copper zinc gallium telluride CuZn2GaTe4 [I-42m, tetragonal]; r2SCANh; calculated least direct gap: 1.74 eV; calculated band gap with spin-orbit coupling: 1.52 eV; density: 5.77 g/cm³; energy above competing phases: 4 meV/atom
iron tantalum oxide FeTa2O6 [P42/mnm, tetragonal]; HSE; calculated least direct gap: 2.54 eV; calculated band gap with spin-orbit coupling: 2.48 eV
barium scandium oxide Ba3Sc4O9 [R-3, rhombohedral]; HSE; calculated least direct gap: 5.38 eV; density: 5.33 g/cm³; energy above competing phases: -11 meV/atom
gallium telluride Ga2Te5 [I4/m, tetragonal]; HSE; calculated least direct gap: 1.55 eV; calculated band gap with spin-orbit coupling: 1.44 eV; vs measured: Ga2Te5 (I4/m): smallest direct gap 1.36 eV (film, optical absorption corrected for scattering)
cerium protactinium oxide CePa2O7 [Immm, orthorhombic]; HSE; calculated least direct gap: 2.40 eV
In5As3Se3 [Pmm2, orthorhombic]; HSE; calculated least direct gap: 0.87 eV
Ra5Ta4O15 [P-3m1]; r²SCAN; calculated least direct gap: 3.69 eV
cubic antiperovskite Ca3SbN; HSE; calculated least direct gap: 1.10 eV
cadmium aluminum bismuth telluride CdAlBiTe [R3m, rhombohedral]; r2SCANh; calculated least direct gap: 0.80 eV; density: 5.94 g/cm³; energy above competing phases: 4 meV/atom
ordered ZnSn0.5Si0.5As2 [I-4, tetragonal]; r2SCANh; calculated least direct gap: 1.51 eV; calculated band gap with spin-orbit coupling: 1.40 eV; density: 5.16 g/cm³; energy above competing phases: 7 meV/atom
CeB2O4Cl [P-1]; HSE06+D3; calculated least direct gap: 4.58 eV; density: 4.16 g/cm³; energy above competing phases: 24 meV/atom
α-Tb2S3; HSE06+D3 (remark: 4f levels left out); calculated least direct gap: 1.15 eV
ordered Mg0.25Hg0.5Cd0.25S [I-42m, tetragonal]; HSE; calculated least direct gap: 1.73 eV
NaLa2IrO6 [P21/c]; r²SCAN; calculated least direct gap: 0.45 eV
magnesium indium telluride Mg2In2Te5 [P-3m1, trigonal]; rev-vdW-DF2; calculated least direct gap: 0.34 eV
wolframite-type MnMoO4; HSE; calculated least direct gap: 2.94 eV; density: 5.19 g/cm³; energy above competing phases: 28 meV/atom; vs measured: MnMoO4 (monoclinic, C2/m): density 4.05 g/cm³ (298 K)
MnAs2S4 [C2/m]; HSE; calculated least direct gap: 1.73 eV; calculated band gap with spin-orbit coupling: 1.58 eV
Mg2TeO5 [C2/c, monoclinic]; HSE; calculated least direct gap: 4.56 eV
thallium manganese tin telluride Tl2MnSnTe4 [I-42m, tetragonal]; HSE; calculated least direct gap: 0.94 eV
Sr4V4O11 [Pm]; HSE; calculated least direct gap: 1.28 eV
CuAlSeS [I212121, orthorhombic]; HSE; calculated least direct gap: 2.63 eV
strontium calcium bismuth oxide Sr2Ca2Bi2O [I4/mmm, tetragonal]; HSE; calculated least direct gap: 1.48 eV; density: 5.69 g/cm³; energy above competing phases: -49 meV/atom
ScSbSe3 [R3m]; HSE; calculated least direct gap: 1.24 eV
Li5NCl2 [R-3m]; HSE; calculated least direct gap: 3.15 eV
zincospiroffite (Zn2Te3O8); PBE0; calculated least direct gap: 5.57 eV; density: 5.42 g/cm³; energy above competing phases: -11 meV/atom
ordered Ga0.75Al0.25N [Pmn21, orthorhombic]; HSE; calculated least direct gap: 3.82 eV; density: 5.45 g/cm³; energy above competing phases: 2 meV/atom; vs measured: Ga0.75Al0.25N (alloy, P63mc): band gap 3.95 eV (film, 106 nm, 300 K, spectroscopic ellipsometry)
calcium hafnium nitride Ca4HfN4 [P-1, triclinic]; HSE; calculated least direct gap: 2.27 eV; calculated band gap with spin-orbit coupling: 2.14 eV; density: 4.34 g/cm³; energy above competing phases: -13 meV/atom
double perovskite Sr2YSbO6; HSE; calculated least direct gap: 5.85 eV; calculated band gap with spin-orbit coupling: 5.78 eV
BeCdGe2P4 [I-4]; HSE; calculated least direct gap: 2.01 eV; calculated band gap with spin-orbit coupling: 1.68 eV; density: 4.08 g/cm³; energy above competing phases: 46 meV/atom
cesium cadmium tin oxide Cs2CdSnO4 [I-4, tetragonal]; HSE; calculated least direct gap: 3.38 eV
gadolinium aluminum oxide Gd3Al5O12 [Ia-3d, cubic]; HSE; calculated least direct gap: 5.99 eV; vs measured: optical gap 5.87 eV (garnet, UV/vis absorption)
Mg6SiO8 [Fm-3m, cubic]; HSE; calculated least direct gap: 6.87 eV; density: 3.50 g/cm³; energy above competing phases: 39 meV/atom